{"compound": "W2SSe3", "space_group": "Pmn21", "system": "+3.6% shear strain between [100] and [010]", "method": "rev-vdW-DF2", "calculated band gap [eV]": 0.94}
{"compound": "Zn2SiGeP4", "space_group": "Pc", "method": "B3LYP", "calculated band gap [eV]": 2.36}
{"compound": "MgHfO3", "space_group": "R-3", "method": "PBE", "calculated band gap [eV]": 5.08}
{"compound": "K₂As₂SnS₆", "space_group": "P-3", "system": "keeping the Tl₂As₂SnS₆ lattice", "method": "PBEsol", "calculated band gap [eV]": 1.23, "measured": "unstrained K2As2SnS6 (P-3): band gap = 1.89 eV (powder, diffuse reflectance)"}
{"compound": "PbTlI₃", "space_group": "Cmcm", "method": "HSE06@PBE", "calculated band gap [eV]": 2.76, "measured": "band gap = 2.23 eV (powder, 295 K, diffuse reflectance)"}
{"compound": "Ruddlesden-Popper Ba2SnO4", "space_group": "I4/mmm", "method": "PBE0@PBE", "calculated band gap [eV]": 5.13}
{"compound": "AlBNAs", "space_group": "P-6m2", "method": "r²SCAN", "calculated band gap [eV]": 0.84}
{"compound": "1T-SnSe₂", "system": "biaxially strained by -1% in the (0001) plane", "method": "GW (G0W0 from LDA)", "calculated band gap [eV]": 0.79, "measured": "SnSe2 (P-3m1): band gap = 1.0 eV (n-type)"}
{"compound": "zinc-blende AlAs", "space_group": "F-43m", "system": "-1.5% biaxial strain in the (001) plane", "method": "r²SCAN", "calculated band gap [eV]": 1.69, "measured": "unstrained AlAs (zinc blende, F-43m): band gap = 2.2 eV (300 K)"}
{"compound": "perovskite TaKO₃", "system": "biaxially strained by -2% in the (001) plane", "method": "PBE", "calculated band gap [eV]": 2.15, "measured": "TaKO3 (Pm-3m): band gap = 3.5 eV (n-type)"}
{"compound": "MoGeSi", "space_group": "Cmcm", "method": "WC", "calculated band gap [eV]": 0.00}
{"compound": "Sc5GaN6", "space_group": "P4/mmm", "method": "PBE", "remark": "doubtful: so small a gap may close between the k-points", "calculated band gap [eV]": 0.09}